{"formula": "trigonal TaSeS", "sg": "#164", "xc": "r2SCAN+rVV10", "volume [Å³/atom]": 21}
{"formula": "ScCoSn", "sg": "P42/mmc", "xc": "r²SCAN", "volume [Å³/atom]": 20}
{"formula": "tetragonal KCoN", "sg": "#131", "xc": "r²SCAN", "volume [Å³/atom]": 19}
{"formula": "rhombohedral Ca3Mg2N3I", "sg": "#160", "xc": "PBE", "volume [Å³/atom]": 18}
{"formula": "orthorhombic Tc2NCl5", "sg": "#63", "xc": "r²SCAN", "volume [Å³/atom]": 22}
{"formula": "rhombohedral InSeI", "sg": "#160", "xc": "r²SCAN", "volume [Å³/atom]": 36, "experimental value": "InSeI (I41/a): volume 36.45 Å³/atom (diffraction)"}
{"formula": "tetragonal K2AuBS4", "sg": "#140", "case": "NSP calculation", "xc": "r²SCAN", "volume [Å³/atom]": 22}
{"formula": "Rb3NiF6", "sg": "I4/m", "xc": "r2SCAN+U", "volume [Å³/atom]": 18}
{"formula": "tetragonal CeCo2As2", "sg": "#139", "xc": "r²SCAN", "volume [Å³/atom]": 17}
{"formula": "monoclinic Na2CdO2", "sg": "#9", "xc": "r2SCAN+U", "volume [Å³/atom]": 15}
{"formula": "hexagonal Na3ThCl6F", "sg": "#186", "xc": "r2SCAN+rVV10", "volume [Å³/atom]": 23}
{"formula": "B2AsN", "sg": "I-42d", "xc": "r²SCAN", "volume [Å³/atom]": 9}
{"formula": "hexagonal Mn2Hg15S3", "sg": "#187", "xc": "PBEsol", "volume [Å³/atom]": 22}
{"formula": "hexagonal BaFe2O4", "sg": "#182", "xc": "r²SCAN", "volume [Å³/atom]": 16, "experimental value": "BaFe2O4 (Cmc21): volume 15.47 Å³/atom (diffraction)"}
{"formula": "cubic MnNiRhGe", "sg": "#216", "xc": "r²SCAN", "volume [Å³/atom]": 13}
{"formula": "Ba2ScWO6", "sg": "R-3m", "xc": "r2SCAN+U", "volume [Å³/atom]": 14}